C16H18N2O9 in P1 by r²SCAN+rVV10 → bulk-to-shear modulus ratio 2.34, longitudinal wave speed cL 4.12 km/s, S-wave velocity VS 2.15 km/s, Debye sound velocity vD 2.40 km/s, ΘD 346 K, amorphous limit of the lattice thermal conductivity 1.1 W m⁻¹ K⁻¹
Th2Zn17-type samarium iron nitride by r²SCAN (remark: metallic, and in good metals electrons carry most of the heat) → bulk-to-shear modulus ratio 1.77, longitudinal wave speed cL 5.92 km/s, S-wave velocity VS 3.36 km/s, Debye sound velocity vD 3.73 km/s, ΘD 477 K, amorphous limit of the lattice thermal conductivity 1.3 W m⁻¹ K⁻¹
chalcopyrite copper iron sulfide by r²SCAN → bulk-to-shear modulus ratio 3.10, longitudinal wave speed cL 5.31 km/s, S-wave velocity VS 2.52 km/s, Debye sound velocity vD 2.84 km/s, ΘD 322 K, amorphous limit of the lattice thermal conductivity 0.84 W m⁻¹ K⁻¹ [measured: longitudinal speed of sound 4.72 km/s (tetragonal chalcopyrite, ceramic, 300 K, ultrasonic 5 MHz transducer), transverse speed of sound 2.536 km/s (tetragonal chalcopyrite, ceramic, 300 K, ultrasonic 5 MHz transducer), mean speed of sound 2.831 km/s (polycrystal, 97% dense, ultrasonic), Debye temperature 319 K (tetragonal chalcopyrite, ceramic, 300 K, from elastic constants, derived from ultrasonic sound velocities)]
Ba5S6Sn in C2/m by r²SCAN+rVV10 → bulk-to-shear modulus ratio 1.88, longitudinal wave speed cL 4.32 km/s, S-wave velocity VS 2.41 km/s, Debye sound velocity vD 2.69 km/s, ΘD 254 K, amorphous limit of the lattice thermal conductivity 0.51 W m⁻¹ K⁻¹
Cs6Fe2O5 in Cm by r²SCAN+U+rVV10 → bulk-to-shear modulus ratio 3.33, longitudinal wave speed cL 3.03 km/s, S-wave velocity VS 1.40 km/s, Debye sound velocity vD 1.58 km/s, ΘD 161 K, amorphous limit of the lattice thermal conductivity 0.38 W m⁻¹ K⁻¹
Sr2P4O12·6H2O in P-1 by r²SCAN → bulk-to-shear modulus ratio 1.97, longitudinal wave speed cL 5.25 km/s, S-wave velocity VS 2.89 km/s, Debye sound velocity vD 3.22 km/s, ΘD 438 K, amorphous limit of the lattice thermal conductivity 1.3 W m⁻¹ K⁻¹
Ca4CuMg3 in P4/mmm by r²SCAN (remark: metallic, and in good metals electrons carry most of the heat) → bulk-to-shear modulus ratio 2.19, longitudinal wave speed cL 4.66 km/s, S-wave velocity VS 2.48 km/s, Debye sound velocity vD 2.77 km/s, ΘD 269 K, amorphous limit of the lattice thermal conductivity 0.57 W m⁻¹ K⁻¹
AsC2Nb4Sn in P-6m2 by r²SCAN (remark: metallic, and in good metals electrons carry most of the heat) → bulk-to-shear modulus ratio 2.00, longitudinal wave speed cL 6.22 km/s, S-wave velocity VS 3.41 km/s, Debye sound velocity vD 3.80 km/s, ΘD 457 K, amorphous limit of the lattice thermal conductivity 1.2 W m⁻¹ K⁻¹
Ba3SrSb2O9 in P-3m1 by r²SCAN → bulk-to-shear modulus ratio 1.71, longitudinal wave speed cL 5.64 km/s, S-wave velocity VS 3.23 km/s, Debye sound velocity vD 3.59 km/s, ΘD 431 K, amorphous limit of the lattice thermal conductivity 1.1 W m⁻¹ K⁻¹
MnS4Y2 in Fd-3m by r²SCAN → bulk-to-shear modulus ratio 2.51, longitudinal wave speed cL 5.41 km/s, S-wave velocity VS 2.76 km/s, Debye sound velocity vD 3.09 km/s, ΘD 317 K, amorphous limit of the lattice thermal conductivity 0.72 W m⁻¹ K⁻¹
GaV8 in I4/mmm by r²SCAN (remark: metallic, and in good metals electrons carry most of the heat) → bulk-to-shear modulus ratio 3.06, longitudinal wave speed cL 5.81 km/s, S-wave velocity VS 2.77 km/s, Debye sound velocity vD 3.12 km/s, ΘD 389 K, amorphous limit of the lattice thermal conductivity 1.1 W m⁻¹ K⁻¹
CdHgSeTe in R3m by r²SCAN+rVV10 → bulk-to-shear modulus ratio 3.57, longitudinal wave speed cL 3.09 km/s, S-wave velocity VS 1.40 km/s, Debye sound velocity vD 1.57 km/s, ΘD 148 K, amorphous limit of the lattice thermal conductivity 0.33 W m⁻¹ K⁻¹
Al2Te6Zn3 in R3 by r²SCAN+rVV10 → bulk-to-shear modulus ratio 1.79, longitudinal wave speed cL 3.63 km/s, S-wave velocity VS 2.06 km/s, Debye sound velocity vD 2.29 km/s, ΘD 220 K, amorphous limit of the lattice thermal conductivity 0.45 W m⁻¹ K⁻¹
Cr2Si2Sm in I4/mmm by r²SCAN (remark: metallic, and in good metals electrons carry most of the heat) → bulk-to-shear modulus ratio 1.39, longitudinal wave speed cL 5.74 km/s, S-wave velocity VS 3.48 km/s, Debye sound velocity vD 3.85 km/s, ΘD 441 K, amorphous limit of the lattice thermal conductivity 1.0 W m⁻¹ K⁻¹
Hf3VZn8 in R3m by r²SCAN (remark: metallic, and in good metals electrons carry most of the heat) → bulk-to-shear modulus ratio 1.63, longitudinal wave speed cL 4.76 km/s, S-wave velocity VS 2.76 km/s, Debye sound velocity vD 3.07 km/s, ΘD 365 K, amorphous limit of the lattice thermal conductivity 0.92 W m⁻¹ K⁻¹
Ag5Ge in Cmmm by r²SCAN (remark: metallic, and in good metals electrons carry most of the heat) → bulk-to-shear modulus ratio 4.44, longitudinal wave speed cL 3.62 km/s, S-wave velocity VS 1.51 km/s, Debye sound velocity vD 1.70 km/s, ΘD 196 K, amorphous limit of the lattice thermal conductivity 0.55 W m⁻¹ K⁻¹
CuTa5 in C2/m by r²SCAN (remark: metallic, and in good metals electrons carry most of the heat) → bulk-to-shear modulus ratio 3.12, longitudinal wave speed cL 4.25 km/s, S-wave velocity VS 2.01 km/s, Debye sound velocity vD 2.26 km/s, ΘD 261 K, amorphous limit of the lattice thermal conductivity 0.69 W m⁻¹ K⁻¹
MgTi2(PO4)3 in R-3c by r²SCAN+U → bulk-to-shear modulus ratio 2.08, longitudinal wave speed cL 8.52 km/s, S-wave velocity VS 4.61 km/s, Debye sound velocity vD 5.14 km/s, ΘD 666 K, amorphous limit of the lattice thermal conductivity 1.9 W m⁻¹ K⁻¹
La3Ag3Sb4 in I-43d by r²SCAN+rVV10 → bulk-to-shear modulus ratio 1.82, longitudinal wave speed cL 4.00 km/s, S-wave velocity VS 2.25 km/s, Debye sound velocity vD 2.51 km/s, ΘD 251 K, amorphous limit of the lattice thermal conductivity 0.54 W m⁻¹ K⁻¹
BiLuO3 in C2/c by r²SCAN → bulk-to-shear modulus ratio 1.64, longitudinal wave speed cL 3.90 km/s, S-wave velocity VS 2.26 km/s, Debye sound velocity vD 2.51 km/s, ΘD 299 K, amorphous limit of the lattice thermal conductivity 0.75 W m⁻¹ K⁻¹
buckhornite (AuBiPb2S3Te2) by r²SCAN+rVV10 (remark: metallic, and in good metals electrons carry most of the heat) → bulk-to-shear modulus ratio 2.26, longitudinal wave speed cL 3.06 km/s, S-wave velocity VS 1.62 km/s, Debye sound velocity vD 1.81 km/s, ΘD 180 K, amorphous limit of the lattice thermal conductivity 0.39 W m⁻¹ K⁻¹
CsCl-type AuHo by r²SCAN (remark: metallic, and in good metals electrons carry most of the heat) → bulk-to-shear modulus ratio 2.79, longitudinal wave speed cL 3.33 km/s, S-wave velocity VS 1.64 km/s, Debye sound velocity vD 1.84 km/s, ΘD 194 K, amorphous limit of the lattice thermal conductivity 0.46 W m⁻¹ K⁻¹
CuC4N2H4Cl2 in C2/m by r²SCAN+rVV10 → bulk-to-shear modulus ratio 1.89, longitudinal wave speed cL 4.45 km/s, S-wave velocity VS 2.48 km/s, Debye sound velocity vD 2.76 km/s, ΘD 367 K, amorphous limit of the lattice thermal conductivity 1.0 W m⁻¹ K⁻¹
F3Sr in P21/m by r²SCAN → bulk-to-shear modulus ratio 3.12, longitudinal wave speed cL 4.70 km/s, S-wave velocity VS 2.23 km/s, Debye sound velocity vD 2.51 km/s, ΘD 310 K, amorphous limit of the lattice thermal conductivity 0.88 W m⁻¹ K⁻¹